Formula	Symmetry	System	measured	Functional	V/N [Å^3/atom]
La3Y3Zn3Mg2Al	Imm2	-	-	MACE-MPA-0 (machine-learned potential)	26
WSe$_2$	P6$_3$mc, No. 186	-	WSe2 (P63/mmc): volume 20.26 Å³/atom (diffraction)	rVV10	22
delafossite CuAlO$_2$	R-3m, No. 166	(11-20) biaxial strain, ε = -2%	unstrained CuAlO2 (R-3m): volume 10.04 Å³/atom (diffraction)	rigid-ion Morse (force field)	10
AgAlSe$_2$	R-3m, No. 166	-	AgAlSe2 (I-42d): volume 23.83 Å³/atom (diffraction)	r2SCAN+D3(BJ)	20
Sc$_3$InS	Pm-3m, No. 221	-	-	DFT-PBEsol	22
NbAu$_4$	I4/m, No. 87	uniaxially strained by -2.4% along [001]	-	vdW-DF-cx	17
BaBi2O4	C2/m	-	-	HSE06+D3(BJ)	18
Au$_3$AsTe$_4$	I-42m, No. 121	-	-	vdW-DF-cx	30